We ran LDA on Li2SiO3 [Cmc21] (-0.8% biaxial strain in the (100) plane) (remark: without LO-TO splitting) and found that its highest phonon wavenumber at q = 0 (without LO–TO splitting) is 1037 cm-1.
We ran CHGNet 0.3.0 (machine-learned potential) on LiMg [P-6m2] (remark: without LO-TO splitting) and found that its highest phonon wavenumber at q = 0 (without LO–TO splitting) is 275 cm-1.
When BaCaZr2O6 [Fm-3m] is calculated with PBEsol+U (remark: without LO-TO splitting), the highest phonon wavenumber at q = 0 (without LO–TO splitting) is 838 cm-1.
When LuF3 [P-3m1] (-3.6% uniaxial strain along [0001], other dimensions held) is calculated with SevenNet-0 (machine-learned potential) (remark: without LO-TO splitting), the highest phonon wavenumber at q = 0 (without LO–TO splitting) is 521 cm-1. In experiments on unstrained LuF3 (Pnma), the highest zone-centre phonon is 528 cm⁻¹ (295 K, polarized Raman).
When PbZnSSe [P3m1] (+3% uniaxial strain along [0001], other dimensions held) is calculated with LDA (remark: without LO-TO splitting), the highest phonon wavenumber at q = 0 (without LO–TO splitting) is 306 cm-1.
We ran r2SCAN+D3(BJ)-ATM on TaMoS4 [P-6m2] (remark: without LO-TO splitting) and found that its highest phonon wavenumber at q = 0 (without LO–TO splitting) is 454 cm-1.
We ran rigid-ion Morse (force field) on Si2GeO6 [C2] (remark: without LO-TO splitting) and found that its highest phonon wavenumber at q = 0 (without LO–TO splitting) is 1049 cm-1.
We ran PBEsol on ZrBeSi [P63/mmc] (ε_biax = -1% in the (11-20) plane) (remark: without LO-TO splitting) and found that its highest phonon wavenumber at q = 0 (without LO–TO splitting) is 701 cm-1.
We ran PBEsol on BAlP2 [R3m] (remark: without LO-TO splitting) and found that its highest phonon wavenumber at q = 0 (without LO–TO splitting) is 706 cm-1.
When cinnabar HgTe [P3121] (at the lattice parameters of CdTe) is calculated with PBEsol (remark: without LO-TO splitting), the highest phonon wavenumber at q = 0 (without LO–TO splitting) is 164 cm-1. Experiment gives HgTe (zinc blende, F-43m) a highest zone-centre phonon of 116 cm⁻¹ (film, 1.5 K, resonant Raman scattering).
When RhAuBi4 [I422] is calculated with PBE (remark: without LO-TO splitting), the highest phonon wavenumber at q = 0 (without LO–TO splitting) is 124 cm-1.
We ran r2SCAN on CsVBr3 [P63/mmc] (remark: not the ground state; without LO-TO splitting) and found that its highest phonon wavenumber at q = 0 (without LO–TO splitting) is 272 cm-1.
We ran PBEsol on Zn3InAlO6 [R3m] (+1% uniaxial strain parallel to [0001]) (remark: without LO-TO splitting) and found that its highest phonon wavenumber at q = 0 (without LO–TO splitting) is 658 cm-1.
We ran PBEsol on K2SnCl6 [Fm-3m] (P = 1 GPa) (remark: without LO-TO splitting) and found that its highest phonon wavenumber at q = 0 (without LO–TO splitting) is 316 cm-1. In the lab, K2SnCl6 (Fm-3m) at ambient pressure shows a highest zone-centre phonon of 322 cm⁻¹ (powder, Raman spectroscopy).
When ordered Hf0.5Zr0.5 [P-6m2] (ε_biax = -1.5% in the (0001) plane) is calculated with PET-OMat-S (machine-learned potential) (remark: without LO-TO splitting), the highest phonon wavenumber at q = 0 (without LO–TO splitting) is 115 cm-1.
We ran PBE on B2 AuMg [Pm-3m] (+3.6% uniaxial strain along [001], other dimensions held) (remark: without LO-TO splitting) and found that its highest phonon wavenumber at q = 0 (without LO–TO splitting) is 174 cm-1.
When Cd2ZnSeTe2 [Imm2] is calculated with PET-OMat-S (machine-learned potential) (remark: without LO-TO splitting), the highest phonon wavenumber at q = 0 (without LO–TO splitting) is 176 cm-1.
When wurtzite AlN [P63mc] (+2.4% shear strain between [0001] and [1-100]) is calculated with r2SCAN+D3(BJ)-ATM (remark: without LO-TO splitting), the highest phonon wavenumber at q = 0 (without LO–TO splitting) is 745 cm-1. Measurements on AlN (F-43m) find a highest zone-centre phonon of 646 cm⁻¹ (film, infrared spectroscopic ellipsometry).
When InVO4 [I41/amd] is calculated with PBE (remark: without LO-TO splitting), the highest phonon wavenumber at q = 0 (without LO–TO splitting) is 879 cm-1. In experiments on InVO4 (Cmcm), the highest zone-centre phonon is 918 cm⁻¹ (Raman).
When ordered AlSe0.5S0.5 [P-6m2] is calculated with PBE+D3(BJ) (remark: without LO-TO splitting), the highest phonon wavenumber at q = 0 (without LO–TO splitting) is 483 cm-1.
When fluorite CaF2 is calculated with PBE+D3(BJ) (remark: without LO-TO splitting), the highest phonon wavenumber at q = 0 (without LO–TO splitting) is 318 cm-1. Experiment gives it a highest zone-centre phonon of 323 cm⁻¹ (fluorite, single crystal, 300 K, Raman spectroscopy).
We ran PET-OMAD-S (machine-learned potential) on Pb2ZnS2Se [P3m1] (remark: without LO-TO splitting) and found that its highest phonon wavenumber at q = 0 (without LO–TO splitting) is 260 cm-1.
We ran LDA on β-PbO2 [P42/mnm] (remark: without LO-TO splitting) and found that its highest phonon wavenumber at q = 0 (without LO–TO splitting) is 620 cm-1. In the lab, it shows a highest zone-centre phonon of 653 cm⁻¹ (Raman).
When rock-salt ZnO [Fm-3m] (-0.5% biaxial strain in the (001) plane) is calculated with r2SCAN+D3(BJ)-ATM (remark: without LO-TO splitting), the highest phonon wavenumber at q = 0 (without LO–TO splitting) is 264 cm-1. In experiments on ZnO (P63mc), the highest zone-centre phonon is 552 cm⁻¹ (the silent B1 mode, at 10 K, by inelastic neutron scattering, on a single crystal).